First-principles data

r²SCAN gives CsLuScThTe2 (space group No. 99) a shear modulus of 27 GPa and a Young's modulus of 65 GPa.
r²SCAN predicts that spinel Sn3N4 has a shear modulus of 107 GPa and a Young's modulus of 270 GPa. In the lab, Sn3N4 (Fd-3m) shows a shear modulus of 64 GPa (γ, spinel, nanoindentation).
r²SCAN gives γ-Cu5Zn8 a shear modulus of 71 GPa and a Young's modulus of 179 GPa. When Cu5Zn8 (I-43m) is measured, the Young's modulus is 186.8 GPa (polycrystal, film, nanoindentation).
r²SCAN+rVV10 predicts that RbSrBi (space group P4/nmm) has a shear modulus of 7 GPa and a Young's modulus of 19 GPa.
r²SCAN+rVV10 gives KNaSn2O3 (space group No. 198) a shear modulus of 24 GPa and a Young's modulus of 57 GPa.
r²SCAN predicts that YNiGe (space group Imm2) has a shear modulus of 47 GPa and a Young's modulus of 121 GPa.
r²SCAN+rVV10 gives CuIn31P31At (space group No. 8) a shear modulus of 32 GPa and a Young's modulus of 83 GPa.
r²SCAN gives Sb2SiO5 (space group No. 15) a shear modulus of 39 GPa and a Young's modulus of 98 GPa.
r²SCAN+rVV10 gives SiB31P32 (space group R3m) a shear modulus of 145 GPa and a Young's modulus of 338 GPa.
r²SCAN predicts that Li13Zn11N12 (space group No. 1) has a shear modulus of 91 GPa and a Young's modulus of 218 GPa.
r²SCAN predicts that RbCuGaSb2O8 (space group Pm) has a shear modulus of 43 GPa and a Young's modulus of 115 GPa.
r²SCAN predicts that ScMo2N3 (space group No. 155) has a shear modulus of 232 GPa and a Young's modulus of 559 GPa.